compound  space group  case  theory  remark  result  experimental value
orthorhombic potassium tantalum oxide  Amm2, orthorhombic  -  optB88-vdW  doubtful  hole conductivity effective mass (directional harmonic mean) 1.445 m_0  -
trigonal Pb2SnSTe2  P3m1, trigonal  (11-20) surface, slab thickness = 8.8 Å  DFT (PBEsol)  -  calculated smallest direct gap 0.951 eV  -
orthorhombic InAl2As3  Pmn2_1, orthorhombic  (100) surface, slab thickness = 8.2 Å  hybrid DFT (HSE06)  -  conduction band minimum below the vacuum level 3.85 eV  -
cubic HfRhCoGa  F-43m, cubic  (110) surface, slab thickness = 4.3 Å  DFT (r2SCAN)  -  net magnetization 0.17 μ_B/atom  -
trigonal YPdZn  P31m, trigonal  Sc replacing Y (Sc_Y), 1 out of 9  optPBE-vdW  -  electronic density of states near the Fermi level (within about 0.4 eV) 0.680 states/eV per atom  -
MgCdSeTe  R3m  (11-20) surface, 8.8 Å film  HISS+SOC  doubtful: it includes the strain energy of another functional's geometry  γ_surf 0.33 J/m2  -
hexagonal Ca3InN3  P6_3/m, hexagonal  (0001) surface, slab thickness = 12.5 Å  PET-MAD-S 1.6 (machine-learned potential)  -  γ_surf 0.61 J/m2  -
Li2TlAsSe4  I-42m  -  DFT (PBEsol)  doubtful  average ε_∞ 9.860; n_∞ (orientational average) 3.140  -
trigonal Ca9Sn3O2  P-3m1, trigonal  As replacing Sn (As_Sn) (site 2 of 2), 1 out of 6  hybrid DFT (HSE06)  doubtful: it includes the strain energy of another functional's geometry  substitution energy E_sub 0.14 eV  -
KLaSiSe4  P21  Bi substituting for Si, 1 in 4  DD-r2SCANH  -  calculated largest spacing between adjacent energy levels near the Fermi level 1.563 eV; calculated E_LUMO − E_HOMO 1.488 eV; cell spin magnetic moment 1 μB; largest local spin magnetic moment μ_spin 0.276 μB  -
orthorhombic Co9PdB4P2  Cmme, orthorhombic  intermediate defect pair  r2SCAN+rVV10  -  electronic density of states near the Fermi level (within about 0.4 eV) 0.586 states/eV per atom; spin polarization around the Fermi energy -38.13 %; cell spin magnetic moment 20.24 μB; largest local spin magnetic moment μ_spin 1.200 μB  -
In2Ga3PSb4  R3m  (11-20) surface, 6.5 Å film  hybrid DFT (HSE06)  -  calculated energy band gap 0.73 eV  -
HfZrSnN  P-6m2  neutral Zr interstitial, 32-atom cell  DFT (PBEsol)  -  electronic density of states near the Fermi level (within about 0.4 eV) 0.446 states/eV per atom  -
UBi2O6  P-3m1  (11-20) surface, 3.9 Å film  HSEsol  -  calculated smallest direct gap 3.843 eV  -
TaW2Mo  -  slab model of the (010) surface, around 11 Å in thickness, indices relative to the ordered structure's axes  DFT-LDA  -  calculated energy band gap 0.00 eV  -
orthorhombic Ba3Sr2Ca  Cmmm, orthorhombic  neutral O interstitial (O_i), 24-atom simulation cell, with respect to the elemental phases  rMS-RPBEl  doubtful: it includes the strain energy of another functional's geometry  E_form -4.76 eV  -
Ag3AsS4  I-42m  -  DFT (PBEsol)  -  cell volume per atom 21.9 A^3/atom  Ag3AsS4 (Pmn21): volume = 22.33 Å³/atom (diffraction)
Ta3Al2  P4/mbm  -  MACE-MPA-0 (machine-learned potential)  -  formation enthalpy -0.19 eV/atom  -
tetragonal Au2AgAl  P4/mmm, tetragonal  -  DFT (PBEsol)  -  cell volume per atom 16.3 A^3/atom  -
hexagonal UAu2  P6/mmm, hexagonal  (10-10) surface, slab thickness = 8.3 Å  rVV10  not the ground state  net magnetization 1.14 μ_B/atom  -
tetragonal CaNi2SiAs  I4mm, tetragonal  -  DFT (r2SCAN)  -  lattice parameter a 3.994 Å; c-axis lattice parameter 9.765 Å  -
orthorhombic BeSiN2  Pna21  (100) surface, 10.0 Å film  DFT (PBEsol)  -  γ_surf 2.57 J/m2  -
tetragonal DyNi2Ge2  I4/mmm, tetragonal  (100) surface, slab thickness = 4.0 Å  DFT (PBEsol)  -  average nearest-neighbour interatomic distance 2.378 Å; slab thickness between the outermost nuclei 2.645 Å; min. internuclear distance 2.305 Å  -
tetragonal CrAl  P4/nmm, tetragonal  neutral H interstitial (H_i), 32-atom supercell, Al-rich conditions  LAK  doubtful: it includes the strain energy of another functional's geometry  E_form 0.27 eV  -
hexagonal Co3Si  P6_3/mmc, hexagonal  -  DFT (r2SCAN)  -  electronic density of states near the Fermi level (within about 0.4 eV) 1.071 states/eV per atom  -
rhombohedral CsLaSTe  R3m, rhombohedral  Y replacing La (Y_La), 1 out of 13  PET-MAD-S 1.6 (machine-learned potential)  -  substitution energy E_sub 0.48 eV  -
monoclinic MnBi2S4  C2/m, monoclinic  neutral Bi-site vacancy (V_Bi) (7-fold site), 28-atom host supercell  DFT (r2SCAN)  not the ground state  mean radial displacement of the defect's first coordination shell (positive outward) 0.122 Å; largest host-atom relaxation distance 0.360 Å  -
hexagonal Hf6Zr2Mn  P-62m, hexagonal  neutral Hf on the Zr site (Hf_Zr), 27-atom host supercell  DFT (PBEsol)  -  electronic density of states near the Fermi level (within about 0.4 eV) 1.133 states/eV per atom  -
monoclinic MgBeHg8S4Se6  C2, monoclinic  -  DFT (r2SCAN)  -  density 7.045 g/cm3; average nearest-neighbour interatomic distance 2.510 Å; lattice parameter a 5.958 Å; unit-cell parameter b 29.76 Å; c-axis lattice parameter 5.957 Å; β angle of the conventional unit cell 90.01 deg  -
LaNiAu2  Cmcm  (001) surface, 11.2 Å film  DFT (r2SCAN)  -  electronic density of states near the Fermi level (within about 0.2 eV) 0.424 states/eV per atom  -
AlB2-type tantalum diboride  P6/mmm, hexagonal  Ti replacing Ta (Ti_Ta), 1 out of 8  PBEsol+DMFT  -  largest local d moment surviving at long times in the paramagnet 0.057 μB; largest instantaneous d-shell magnetic moment 1.563 μB  -
monoclinic Sc3InHf2N6  Pm, monoclinic  neutral Hf-site vacancy (V_Hf) (site 2 of 2), 24-atom host supercell  r2SCAN+D3(BJ)  -  electronic density of states near the Fermi level (within about 0.4 eV) 0.002 states/eV per atom  -